First-principles data

Formula; Symmetry; Case; Functional; Result; expt.
Cs3H2I; P-3m1; -; r2SCAN meta-GGA; "lattice constant a 4.850 Å; unit-cell parameter c 11.99 Å; crystal density 3.587 g/cc; average nearest-neighbor distance ⟨d_NN⟩ 3.370 Å; mean I–neighbor distance (6 nearest neighbors) 3.788 Å"; -
Cd5Sn3Se8; R-3m; -; r2SCAN meta-GGA; "lattice constant a 8.236 Å; unit-cell parameter c 20.07 Å; crystal density 6.547 g/cc; average nearest-neighbor distance ⟨d_NN⟩ 2.876 Å"; -
AlNbO4; Cmmm; -; HSE06 hybrid DFT; "lattice constant a 6.356 Å; b lattice parameter 6.489 Å; unit-cell parameter c 2.977 Å; crystal density 4.974 g/cc; average nearest-neighbor distance ⟨d_NN⟩ 1.938 Å; minimum first-shell distance around Nb 1.955 Å"; -
Mo3Ta2Ti; P4/mmm; -; r2SCAN meta-GGA; "lattice constant a 3.201 Å; unit-cell parameter c 9.576 Å; crystal density 11.81 g/cc; average nearest-neighbor distance ⟨d_NN⟩ 2.766 Å"; -
C2NbTa2Ti; Pm; -; r2SCAN meta-GGA; "lattice constant a 4.938 Å; b lattice parameter 3.091 Å; unit-cell parameter c 5.378 Å; crystal density 10.66 g/cc; average nearest-neighbor distance ⟨d_NN⟩ 2.169 Å; interaxial angle β in the conventional cell 90.72 degrees"; -
GeO3Zn; Amm2; -; r2SCAN meta-GGA; "lattice constant a 3.005 Å; b lattice parameter 5.567 Å; unit-cell parameter c 8.483 Å; crystal density 4.354 g/cc; average nearest-neighbor distance ⟨d_NN⟩ 1.797 Å; minimum first-shell distance around Ge 1.722 Å"; -
GaMoNbSc; P4mm; (110) plane strained biaxially by -0.5%; r2SCAN meta-GGA; "lattice constant a 3.343 Å; unit-cell parameter c 6.254 Å; crystal density 7.211 g/cc; average nearest-neighbor distance ⟨d_NN⟩ 2.781 Å; minimum first-shell distance around Mo 2.710 Å; maximum first-shell bond length around molybdenum 2.913 Å"; -
GaAlAsSb; Pmm2; -; r2SCAN meta-GGA; "lattice constant a 4.184 Å; b lattice parameter 4.189 Å; unit-cell parameter c 5.922 Å; crystal density 4.693 g/cc; average nearest-neighbor distance ⟨d_NN⟩ 2.530 Å"; -
AgMgZn2; Cmmm; -; r2SCAN meta-GGA; "lattice constant a 5.669 Å; b lattice parameter 7.645 Å; unit-cell parameter c 3.020 Å; crystal density 6.671 g/cc; average nearest-neighbor distance ⟨d_NN⟩ 2.818 Å"; -
AlIn3O6; R-3; -; HSE06 hybrid DFT; "lattice constant a 8.835 Å; unit-cell parameter c 10.45 Å; crystal density 6.595 g/cc; average nearest-neighbor distance ⟨d_NN⟩ 1.987 Å; mean In–neighbor distance (6 nearest neighbors) 2.180 Å"; -
CdLi2SSe2SiTe; Cm; (001) plane strained biaxially by +2.4%; r2SCAN meta-GGA; "lattice constant a 8.418 Å; b lattice parameter 8.368 Å; unit-cell parameter c 6.941 Å; crystal density 3.938 g/cc; average nearest-neighbor distance ⟨d_NN⟩ 2.361 Å; minimum first-shell distance around Te 2.526 Å"; -
MnP-type NiSi; -; (001) plane strained biaxially by +3%; r2SCAN meta-GGA; "lattice constant a 5.275 Å; b lattice parameter 3.443 Å; unit-cell parameter c 5.398 Å; crystal density 5.879 g/cc; average nearest-neighbor distance ⟨d_NN⟩ 2.284 Å; minimum first-shell distance around Si 2.284 Å"; "NiSi (Pnma): a = 5.182, b = 3.334, c = 5.619 Å (powder X-ray diffraction, on the paper's own axes); unstrained NiSi (orthorhombic, Pnma): density 5.92 g/cm³ (theoretical density)"
1T-PdSe2; P-3m1; -; r2SCAN meta-GGA; "lattice constant a 3.758 Å; unit-cell parameter c 5.030 Å; crystal density 7.134 g/cc; average nearest-neighbor distance ⟨d_NN⟩ 2.527 Å; minimum first-shell distance around Pd 2.527 Å; maximum first-shell bond length around palladium 2.527 Å"; PdSe2 (distorted pyrite-type orthorhombic, Pbca): density 6.77 g/cm³
Cu2GeS3; Imm2; -; r2SCAN meta-GGA; "lattice constant a 3.749 Å; b lattice parameter 11.10 Å; unit-cell parameter c 5.277 Å; crystal density 4.475 g/cc; average nearest-neighbor distance ⟨d_NN⟩ 2.247 Å; minimum first-shell distance around Cu 2.273 Å"; Cu2GeS3 (β, cubic, F-43m): density 4.45 g/cm³ (experimental)
InPS2Se2; P1; -; r2SCAN meta-GGA; "lattice constant a 5.901 Å; b lattice parameter 5.902 Å; unit-cell parameter c 6.154 Å; crystal density 3.773 g/cc; average nearest-neighbor distance ⟨d_NN⟩ 2.182 Å"; -
CsSbZn; R3m; -; r2SCAN meta-GGA; "lattice constant a 4.557 Å; unit-cell parameter c 18.99 Å; crystal density 4.667 g/cc; average nearest-neighbor distance ⟨d_NN⟩ 2.917 Å"; -
1T-HfTe2; P-3m1; -; r²SCAN+D3(BJ); "lattice constant a 3.972 Å; unit-cell parameter c 6.765 Å; crystal density 7.790 g/cc; average nearest-neighbor distance ⟨d_NN⟩ 2.881 Å; minimum first-shell distance around Hf 2.881 Å; maximum first-shell bond length around hafnium 2.881 Å"; a = 3.951, c = 6.658 Å
GeN2OSi; P1; (001) plane strained biaxially by -0.75%; HSE06 hybrid DFT; "lattice constant a 5.246 Å; b lattice parameter 5.420 Å; unit-cell parameter c 5.676 Å; crystal density 3.972 g/cc; average nearest-neighbor distance ⟨d_NN⟩ 1.698 Å; minimum first-shell distance around Si 1.631 Å"; -
Al2Fe7; P-3m1; at a pressure of 3 GPa; r2SCAN meta-GGA; "lattice constant a 4.070 Å; unit-cell parameter c 7.412 Å; crystal density 6.947 g/cc; average nearest-neighbor distance ⟨d_NN⟩ 2.429 Å; minimum first-shell distance around Fe 2.378 Å; maximum first-shell bond length around iron 2.898 Å"; -
Nb2Rh3Ta; P4/mmm; -; DFT (PBEsol); "lattice constant a 2.833 Å; unit-cell parameter c 11.47 Å; crystal density 12.18 g/cc; average nearest-neighbor distance ⟨d_NN⟩ 2.763 Å"; -
CGe2Si5; I-42m; -; HSE06 hybrid DFT; "lattice constant a 5.216 Å; unit-cell parameter c 10.36 Å; crystal density 3.508 g/cc; average nearest-neighbor distance ⟨d_NN⟩ 2.107 Å; minimum first-shell distance around C 1.948 Å; maximum first-shell bond length around carbon 1.948 Å"; -
CGeSi10; P3m1; -; r2SCAN meta-GGA; "lattice constant a 3.751 Å; unit-cell parameter c 18.45 Å; crystal density 2.699 g/cc; average nearest-neighbor distance ⟨d_NN⟩ 2.247 Å; minimum first-shell distance around C 1.911 Å; maximum first-shell bond length around carbon 1.911 Å"; -
AlCuTe2; I-42d; -; HSE06 hybrid DFT; "lattice constant a 6.071 Å; unit-cell parameter c 12.01 Å; crystal density 5.189 g/cc; average nearest-neighbor distance ⟨d_NN⟩ 2.613 Å; minimum first-shell distance around Te 2.606 Å; maximum first-shell bond length around tellurium 2.632 Å"; a = 6.023, c = 11.923 Å (chalcopyrite, 300 K, X-ray powder diffraction), density 5.5 g/cm³ (chalcopyrite)
AsNi6Sn; P4/mmm; -; r2SCAN meta-GGA; "lattice constant a 3.624 Å; unit-cell parameter c 7.218 Å; crystal density 9.559 g/cc; average nearest-neighbor distance ⟨d_NN⟩ 2.508 Å"; -
Na2PbI4; Cmmm; +2.4% biaxial strain in the (001) plane; r2SCAN meta-GGA; "lattice constant a 9.359 Å; b lattice parameter 13.35 Å; unit-cell parameter c 4.544 Å; crystal density 4.453 g/cc; average nearest-neighbor distance ⟨d_NN⟩ 3.255 Å; minimum first-shell distance around Na 3.262 Å"; -
BrCN; Pmmn; -; HSE06+D3; "lattice constant a 4.142 Å; b lattice parameter 6.046 Å; unit-cell parameter c 5.740 Å; crystal density 2.447 g/cc; average nearest-neighbor distance ⟨d_NN⟩ 1.363 Å; minimum first-shell distance around N 1.157 Å"; density 2.01 g/cm³ (291 K)
Al2In3NP4; Imm2; -; r2SCAN meta-GGA; "lattice constant a 3.928 Å; b lattice parameter 19.55 Å; unit-cell parameter c 5.453 Å; crystal density 4.255 g/cc; average nearest-neighbor distance ⟨d_NN⟩ 2.255 Å"; -
Be4CN8Si3; C2; -2.4% [001] uniaxial strain; r2SCAN meta-GGA; "lattice constant a 8.687 Å; b lattice parameter 6.764 Å; unit-cell parameter c 5.468 Å; crystal density 3.189 g/cc; average nearest-neighbor distance ⟨d_NN⟩ 1.622 Å; minimum first-shell distance around Be 1.616 Å"; -
O2Sr; Cmcm; -; r2SCAN meta-GGA; "lattice constant a 5.150 Å; b lattice parameter 8.273 Å; unit-cell parameter c 4.893 Å; crystal density 3.811 g/cc; average nearest-neighbor distance ⟨d_NN⟩ 1.831 Å; minimum first-shell distance around O 1.496 Å"; O2Sr (tetragonal, I4/mmm): density 4.78 g/cm³ (298 K)
Ag2GeS3; Cmc21; -; DFT (PBEsol); "lattice constant a 11.68 Å; b lattice parameter 6.894 Å; unit-cell parameter c 6.433 Å; crystal density 4.932 g/cc; average nearest-neighbor distance ⟨d_NN⟩ 2.305 Å"; a = 11.791, b = 7.079, c = 6.344 Å (diffraction, on the paper's own axes), density 4.82 g/cm³ (orthorhombic, experimental)
nine-layer rhombohedral BaO3Ru; -; +0.8% [0001] uniaxial strain; r2SCAN meta-GGA; "lattice constant a 5.739 Å; unit-cell parameter c 21.73 Å; crystal density 6.906 g/cc; average nearest-neighbor distance ⟨d_NN⟩ 2.167 Å; minimum first-shell distance around Ru 1.981 Å; maximum first-shell bond length around ruthenium 2.004 Å"; unstrained BaO3Ru (9R, R-3m): a = 5.75, c = 21.6 Å (ceramic)
AuPt5; P4/mmm; at a pressure of 10 GPa; r2SCAN meta-GGA; "lattice constant a 2.777 Å; unit-cell parameter c 11.73 Å; crystal density 21.52 g/cc; average nearest-neighbor distance ⟨d_NN⟩ 2.748 Å; minimum first-shell distance around Pt 2.739 Å; maximum first-shell bond length around platinum 2.827 Å"; -